Computed values

h-BN (P63/mmc), +0.8% uniaxial strain along [11-20] | SCAN | electron band mass 0.53 m_e
wurtzite GaN (P63mc) | B3LYP | calculated smallest direct gap 3.469 eV [observed: band gap 3.44 eV (direct)]
rhombohedral germanium oxide (GeO₂) (R32, #155) | GGA-PBEsol | average volume per atom 19 Å³/atom [observed: GeO2 (P42/mnm): volume 9.26 Å³/atom (diffraction)]
trigonal divanadium nitride (V₂N) (P-3m1, #164) | LDA | near-Fermi-level density of states (DOS, window half-width ≈ 0.2 eV) 0.529 states/eV per atom | average Fermi velocity 4.197 10⁵ m/s
V7Fe6 (R-3m) | GGA-PBE (remark: doubtful: it includes the strain energy of another functional's geometry) | formation enthalpy -0.1 eV atom⁻¹
monoclinic Al₃YIn₂N₆ (Cm, #8), (001) biaxial strain, ε = +0.5% | PET-OMat-S (machine-learned potential) | E_strain 0.537 meV per atom | avg. in-plane stress (+ = tension) 1.268 GPa
trigonal Al₃In₃P₅As (P3m1, #156) | MACE-MPA-0 (machine-learned potential) | K0 76 GPa
L12 InLa₃ | MACE-MPA-0 (machine-learned potential) (remark: without LO-TO splitting) | highest phonon wavenumber at q = 0 (without LO–TO splitting) 87 cm-1
TiMoB3 (Cmcm) | GGA-PBEsol | lattice parameter a 3.186 angstrom | b-axis lattice constant 18.96 angstrom | c 3.046 angstrom | crystal density 6.361 g/cc | average nearest-neighbour interatomic distance 1.996 angstrom
MgH2 (Pa-3) | GGA-PBEsol | crystal density 1.599 g/cc | average nearest-neighbour interatomic distance 1.956 angstrom | lattice parameter a 4.782 angstrom | shortest interatomic distance involving Mg 1.956 angstrom [observed: MgH2 (β, rutile, P42/mnm): density 1.42 g/cm³ (from unit cell)]
monoclinic Ga₃B₃N₅As (Cm, #8), ε_[100] = +2.4%, uniaxial | GGA-PBEsol | longest N bond length in the first coordination shell 1.850 angstrom | mean transverse normal strain -0.803 %
orthorhombic Ni₃Pd₂RuSi₃ (Amm2, #38) | revPBE | lowest ω_opt(Γ) (< 0 if imaginary) 95.55 cm-1
GaAl3N4 (P-43m) | GGA-PBE (remark: without LO-TO splitting) | highest phonon wavenumber at q = 0 (without LO–TO splitting) 692 cm-1
cubic palladium (Pd) (Fm-3m, #225) | LDA (VWN) | near-Fermi-level density of states (DOS, window half-width ≈ 0.2 eV) 2.241 states/eV per atom | average Fermi velocity 2.820 10⁵ m/s
tetragonal Ca₂OS (P-4m2, #115) | LDA (VWN) | electron band mass 0.51 m_e
orthorhombic NbZr₂HfO₈ (Pmm2, #25), ε_[001] = +0.8%, uniaxial | GGA-PBE | calculated band gap Eg 0.0 eV